First-principles data

With r2SCAN, we obtain for Ta₂Ru₃Pd₃ (#47) a calculated bandgap of 0.00 eV.

Calculations on K3MnCl6 (P21/c) with HSE06 yield a calculated bandgap of 1.81 eV.

Calculations on Nb₅Ru (#65) with r2SCAN yield a calculated bandgap of 0.00 eV.

Calculations on CaAgF₅ (#2) with r2SCAN yield a calculated bandgap of 1.45 eV.

With r²SCAN+rVV10, we obtain for CmTe₂ (#129) a calculated bandgap of 0.00 eV.

Calculations on K₂NaFeO₃ (#67) with HSE06 yield a calculated bandgap of 3.98 eV.

Calculations on C₁₇H₁₅CuNO₄ (#2) with r²SCAN+rVV10 yield a calculated bandgap of 1.47 eV.

With HSE06, we obtain for KBC₄O₈ (#63) a calculated bandgap of 5.38 eV.

With HSE06, we obtain for KLiRuF₆ (#149) a calculated bandgap of 2.53 eV.

With HSE06, we obtain for KRhHF₆ (#1) a calculated bandgap of 2.37 eV.

With HSE06, we obtain for BaPt(SO₄)₂ (#12) a calculated bandgap of 3.80 eV.

With r2SCAN, we obtain for Cs₃HoF₆ (#12) (remark: 4f levels left out) a calculated bandgap of 6.95 eV.

Calculations on CsRbSnI4 (I4mm) with HSE06 yield a calculated bandgap of 1.17 eV.

Calculations on SrIn₂As₂ (#194) with HSE06 yield a calculated bandgap of 0.27 eV.

With HSE06, we obtain for BaSO₄ (barium sulfate) (#62) a calculated bandgap of 8.12 eV.

With HSE06, we obtain for Sc3InN2 (P63/mmc) a calculated bandgap of 0.00 eV.

With r2SCAN, we obtain for Gd2CoGa8 (P4/mmm) a calculated bandgap of 0.00 eV.

With HSE06, we obtain for Ca₂UO₅ (dicalcium uranate) (#14) a calculated bandgap of 4.05 eV.

Calculations on Ru₂Ir₃ (#11) with r2SCAN yield a calculated bandgap of 0.00 eV.

Calculations on K₅AtCl₄ (#166) with HSE06 yield a calculated bandgap of 3.86 eV.

With GW (G0W0 from HSE06), we obtain for w-indium nitride a calculated bandgap of 0.90 eV. Measurements on it find a band gap of 0.7 eV (photoluminescence).

Calculations on CuFeBr3Cl (P1) with r²SCAN+U+rVV10 yield a calculated bandgap of 1.10 eV.

With HSE06, we obtain for Na₂As₂Se₅ (#12) a calculated bandgap of 0.61 eV.

Calculations on Ca6N3Br2F (P-3m1) with HSE06 yield a calculated bandgap of 3.30 eV.

With HSE06, we obtain for Tl₂CrPuS₄ (#10) a calculated bandgap of 0.30 eV.

With HSE06, we obtain for Sr₂HfNbO₆ (#225) a calculated bandgap of 0.00 eV.

With HSE06, we obtain for spinel magnesium scandium selenide (#227) a calculated bandgap of 2.03 eV. In the lab, it shows an optical gap of 2.3 eV (a weak edge, below a stronger one near 2.8 eV, at 295 K, from a Tauc plot of absorption, on a powder).

Calculations on Pu₃Br₃Cl₄ (#220) with HSE06 yield a calculated bandgap of 0.00 eV.

With HSE06, we obtain for Zn3FeCr8S16 (R3m) a calculated bandgap of 1.92 eV.

With HSE06, we obtain for LaBeThN₃ (#11) a calculated bandgap of 1.33 eV.

Calculations on Ba₆MgAg₃ (#11) with r2SCAN yield a calculated bandgap of 0.00 eV.

Calculations on natrochalcite-type NaCo₂Mo₂O₁₀H₃ with HSE06 yield a calculated bandgap of 3.99 eV.